DFT results

ordered ScSe<sub>0.8</sub>S<sub>0.2</sub> in #87; rMS-RPBEl (remark: doubtful: it includes the strain energy of another functional's geometry); formation energy from the elements -1.60 eV per atom
TiZrHfS6 in P3m1, Sb_S defect (site 6 of 6), 1 in 24; r²SCAN+D3(BJ) (remark: doubtful: the moment doesn't fit the electron count, so bands are partly filled on this k-mesh); total magnetic moment per cell 0.556 μB; maximum site-projected spin moment 0.185 μB
ordered In<sub>0.6</sub>Al<sub>0.4</sub>Sb(100) surface in #119, t<sub>film</sub> = 9.0 Å; r²SCAN+D3(BJ); VBM depth below vacuum 4.82 eV
Ru<sub>3</sub>PtAl<sub>4</sub> in #166, neutral point defect Al<sub>Ru</sub> (14-fold site), 32-site supercell; LAK; density of states within about 0.4 eV of the Fermi energy 0.215 states/eV per atom
SnCdSCl2 in Cmcm, Se_Cl defect, 1 in 12; r²SCAN+rVV10; total magnetic moment per cell 1 μB; maximum site-projected spin moment 0.245 μB
Sn<sub>2</sub>Si<sub>6</sub>C<sub>5</sub>Ge<sub>3</sub> in #6, neutral point defect Vac<sub>Si</sub> (site 6 of 6), 32-atom supercell, elemental reference states; DFT-PBEsol; energy of formation 0.09 eV
Mo<sub>3</sub>Se<sub>4</sub>Te<sub>2</sub> in #8; r²SCAN+rVV10; directional harmonic mean hole mass ⟨1/m<sub>h</sub>*⟩⁻¹ 1.073 mₑ; Hill shear modulus 30.72 GPa; Young's modulus E in the Hill approximation 75.08 GPa; Hill-averaged Poisson ratio 0.222
Zn2PN3 in Cmc21; DFT-HSE06; calculated largest energy gap near the Fermi level 4.147 eV; calculated energy separation between the highest filled and lowest empty states 4.147 eV; vs expt.: band gap = 3.7 eV (powder, diffuse reflectance)
CaHfCu4Al2 in P-6m2; DFT-HSE06; density of states within about 0.4 eV of the Fermi energy 0.329 states/eV per atom
Ra2TeF2 in I4/mmm, (100) surface, 6.6 Å film; r²SCAN+D3(BJ)-ATM; surface energy 0.95 J/m2
ordered AlP<sub>0.2</sub>Sb<sub>0.8</sub> in #44; DFT-HSE06; calculated largest energy gap near the Fermi level 1.352 eV; calculated energy separation between the highest filled and lowest empty states 1.352 eV
La<sub>2</sub>Pd<sub>3</sub>IrSn<sub>4</sub> in #21, point defect In<sub>Pd</sub> (4-fold site), 1 of 9 replaced; r²SCAN+rVV10; density of states within about 0.4 eV of the Fermi energy 0.526 states/eV per atom
Pd<sub>4</sub>AgSn(100) surface in #12, t<sub>film</sub> = 8.4 Å; DFT-HSE06; density of states within about 0.2 eV of the Fermi energy 0.298 states/eV per atom
orthorhombic copper germanate, point defect Ru<sub>Ge</sub>, 25% Ru substitution; r²SCANh (remark: not the ground state); calculated largest energy gap near the Fermi level 1.127 eV; calculated energy separation between the highest filled and lowest empty states 1.127 eV; maximum site-projected spin moment 0.733 μB; vs expt.: undoped CuGeO3 (Pmma): optical gap = 3.5 eV (roughly, at an unstated temperature, from the absorption edge)
Si<sub>7</sub>C<sub>5</sub>Ge<sub>2</sub> in #119, point defect Bi<sub>Si</sub> (site 4 of 4), 14.3% Bi substitution; DFT-r2SCAN (remark: doubtful); density of states within about 0.4 eV of the Fermi energy 0.243 states/eV per atom
LiAlPb<sub>2</sub>O<sub>6</sub> in #146, point defect Cd<sub>Li</sub>, 1 of 4 replaced; PET-MAD-S 1.6 (machine-learned potential); substitution energy 1.26 eV
Ti<sub>4</sub>SiC<sub>2</sub>Sb(11-20) surface in #187, t<sub>film</sub> = 7.8 Å; DFT-r2SCAN; surface energy 1.90 J/m2
Cr<sub>5</sub>B<sub>2</sub>P in #69, point defect Mo<sub>Cr</sub> (9-fold site), 1 of 20 replaced; MS-PBEl; density of states within about 0.4 eV of the Fermi energy 0.895 states/eV per atom
pyrite-type magnesium peroxide, point defect B<sub>O</sub>, 1 of 32 replaced; DFT-r2SCAN; substitution energy 3.60 eV
tetragonal triuranium silicide(101) surface, t<sub>film</sub> = 9.7 Å; HSE03 (remark: doubtful: it includes the strain energy of another functional's geometry); surface energy 1.78 J/m2
ordered LaIn<sub>0.5</sub>Ga<sub>0.5</sub> in #123; HISS+SOC; density of states within about 0.2 eV of the Fermi energy 0.388 states/eV per atom; average electron speed at the Fermi level 5.042 10⁵ m/s
Mg<sub>2</sub>Pb<sub>3</sub>S<sub>3</sub>Se<sub>2</sub> in #160; TASK; calculated minimum direct band gap 2.144 eV
Ga<sub>7</sub>N<sub>2</sub>P<sub>2</sub>As<sub>3</sub> in #1, point defect C<sub>N</sub> (site 2 of 2), 1 of 4 replaced; DFT-r2SCAN; cell parameter a 3.667 Å; length of lattice vector b 6.434 Å; lattice constant c 11.38 Å; average distance from the impurity site to the 4 nearest atoms 2.047 Å; ΔV<sub>atom</sub>/V<sub>atom</sub> 0.300 %
Ba4PbAt4, (001) film, about 11 Å thick (on the ordered crystal's own axes); DFT-PBEsol; EA 2.91 eV